Simulation summary

| Formula | Space group | System | Theory | Remark | Volume [Å³/atom] | observed |
|---|---|---|---|---|---|---|
| S1 Se1 Zr1 | P-6m2, hexagonal | - | optB88-vdW | - | 24 | - |
| C1 Si7 | P-43m, cubic | -1.6% biaxial strain in the (111) plane | Tersoff (force field) | - | 17 | - |
| CoAgCu3 | Imm2 | -1.5% uniaxial strain along [010] | EAM (force field) | doubtful: it relaxed to a cell whose proportions differ from the given one's by over 8% | 13 | - |
| AgAl3 | P63/mmc | - | PET-OMAD-S (machine-learned potential) | - | 18 | - |
| Fe1 O6 Sr2 Ta1 | P4/mmm, tetragonal | - | MACE-MPA-0 (machine-learned potential) | - | 13 | Fe1 O6 Sr2 Ta1 (P21/c): volume 12.57 Å³/atom (diffraction) |
| ordered W₀.₅Mo₀.₅N | Imm2, orthorhombic | -1.2% uniaxial strain along [010] | DFT (PBE) | - | 10 | - |
| As2 Be1 Pb1 | R3m, rhombohedral | -2.4% uniaxial strain along [11-20] | DFT (PBE) | - | 24 | - |
| C1 In2 O1 | P4/mmm, tetragonal | - | DFT (PBE) | - | 14 | - |
| Ge1 O8 Pb1 Si2 | P3m1, trigonal | - | DFT (PBEsol) | - | 21 | - |
| PbCdTe2 | P4/mmm | at 1.5 GPa | DFT (r2SCAN) | - | 31 | - |
| Ge1 O6 Ti2 Zn1 | R3, rhombohedral | - | DFT (PBE) | - | 11 | - |
| ordered Sn₀.₅Ge₀.₅Se | R-3m, rhombohedral | +3.6% uniaxial strain along [11-20] | PET-OMat-S (machine-learned potential) | - | 26 | - |
| Ga2 O6 Pb1 Zn1 | P-6m2, hexagonal | - | SevenNet-l3i5 (machine-learned potential) | - | 12 | - |
| triiron aluminide | Fm-3m, cubic | - | PW91 | - | 12 | - |
| C15 LuAl₂ | - | +1.5% biaxial strain in the (001) plane | PET-MAD-S 1.6 (machine-learned potential) | - | 20 | - |
| tellurium-I | - | - | PBE+D3 | - | 33 | volume 33.94 Å³/atom (diffraction) |